[LDA] CsLiSO4 (Pnma, no. 62): volume = 14.9 Å³/atom; vs experimental value: volume = 16.19 Å³/atom (diffraction)
[r²SCANh] GaMo4S8 (F-43m, no. 216): computed least direct gap = 0.85 eV
[BEEF-vdW] AlB2-type VB2: volume = 7.8 Å³/atom; vs experimental value: volume = 7.93 Å³/atom (295 K, diffraction)
[HSEsol] AlB2-type ZrB2 (P6/mmm): formation energy = -1.15 eV/atom; vs experimental value: formation enthalpy = -326.8 kJ/mol (298 K, fluorine bomb calorimetry)
[r²SCAN] ε-FeSi: formation energy = -0.27 eV/atom; vs experimental value: formation enthalpy = -80.39 kJ/mol (298 K, calorimetry by Körber and Oelsen)
[LDA] alpha-WCl6: formation energy = -1.09 eV/atom; vs experimental value: formation enthalpy = -602.5 kJ/mol, or -0.8921 eV/atom (298 K)
[r²SCANh] RbSn2Br5 (I4/mcm, no. 140): formation energy = -1.17 eV/atom
[PBE+D3] rocksalt NaH: lattice constant a = 4.718 Å; vs experimental value: a = 4.89 Å (rock salt)